DFT results

Task: estimate the DFT-PBE result for Be2CsF5 (space group P321).
Answer: atomic volume 17.3 Å³ per atom
As measured, Be2CsF5 (P4132) has a volume of 15.62 Å³/atom (diffraction).

Task: estimate the DFT (r2SCAN) result for Ge4Ir4Lu3 (space group Immm).
Answer: atomic volume 17.4 Å³ per atom

Task: estimate the r²SCAN+rVV10 result for BaN2O2Th2 (space group R-3m).
Answer: atomic volume 17.4 Å³ per atom

Q: What does DFT (r2SCAN) give for CsCd4S4Br (space group P3m1)?
A: The atomic volume is 28.4 Å³ per atom.

Q: What does DFT (r2SCAN) give for NiSiP4 (space group P21212) (no spin)?
A: The atomic volume is 14.9 Å³ per atom.

Q: What does DFT (r2SCAN) give for L10 GaTi?
A: The atomic volume is 15.4 Å³ per atom.

Q: What does DFT (r2SCAN) give for Ag3Ba2Br2O4 (space group I4/mmm)?
A: The atomic volume is 22.6 Å³ per atom.

Task: estimate the DFT (r2SCAN) result for BEuO3 (space group P-1).
Answer: atomic volume 11.8 Å³ per atom
In experiments on it, the volume is 11.64 Å³/atom (diffraction).